Volume, by material and method

Y3Fe5O12 (Ia-3d): calculated: revPBE 12.24 Å³/atom; PBE 11.96 Å³/atom; PBEsol 11.47 Å³/atom; HSE06 11.82 Å³/atom; LDA 11.04 Å³/atom; vdW-DF2 12.56 Å³/atom; PBE0 11.82 Å³/atom; r²SCAN+D4 11.7 Å³/atom | measured: 11.85 Å³/atom (diffraction); 11.84 Å³/atom (diffraction); 11.79 Å³/atom (diffraction)
CsHoCdTe3 (Cmcm): calculated: r²SCAN 38.07 Å³/atom; PBE 38.95 Å³/atom; r²SCAN+rVV10 36.6 Å³/atom | measured: 36.72 Å³/atom (293 K, diffraction)
Tm(OH)2Cl (Pnma): calculated: r²SCAN+rVV10 11.21 Å³/atom; r²SCAN+D4 11.3 Å³/atom | measured: 11.57 Å³/atom (140 K, diffraction)
YbZn2 (Imma): calculated: r²SCAN 19.6 Å³/atom | measured: 21.13 Å³/atom (diffraction)